crystal & space group & system & theory & computed energy gap [eV] & measured \\
\hline
NbVS$_{5}$ & P2$_{1}$/m & isolated sheet, 1 layer & r2SCAN+D3(BJ) & 0.0 & - \\
Pt$_{2}$AuCu$_{3}$Pd$_{2}$ & Fmmm & - & DFT-r2SCAN & 0.0 & - \\
ordered In$_{0.4}$Ga$_{0.6}$Sb(1 0 0) slab & I-4m2 & 8.9 Å film & DFT-PBEsol & 0.4 & bulk In0.4Ga0.6Sb (alloy, F-43m): band gap 0.4 eV (polycrystal, 300 K, electrical and optical) \\
Ca$_{2}$Mg$_{3}$Ag(10-10) slab & P6$_{3}$/mmc & 5.3 Å film & DFT-HSE06 & 0.0 & - \\
VWO5 & C2/c & - & DFT-HSE06 & 0.0 & - \\
NaPbIrH$_{6}$ & F-43m & - & DFT-r2SCAN & 2.3 & - \\
K$_{2}$NaI$_{3}$(1 0 0) slab & Immm & 4.8 Å film & PBEsol+D3(BJ) & 3.8 & - \\
BeGeN$_{2}$(1 0 0) slab & Pna2$_{1}$ & 5.1 Å film & HISS & 4.0 & bulk BeGeN2 (Pmc21): band gap 4.9 eV (powder, diffuse reflectance) \\
ordered Zn$_{0.6}$Hg$_{0.4}$Se$_{0.4}$Te$_{0.6}$ & Cm & - & revM06 & 2.3 & - \\
PbGe$_{2}$Br$_{6}$ & C2/m & isolated sheet, 2 layers & DFT-HSE06 & 3.1 & - \\
Y$_{3}$Pd$_{3}$Ag$_{2}$ & P6$_{3}$/mcm & - & DFT-HSE06 & 0.0 & - \\
CaTiS$_{3}$ & I4/mcm & - & GW (G0W0 from HSE06) & 0.7 & - \\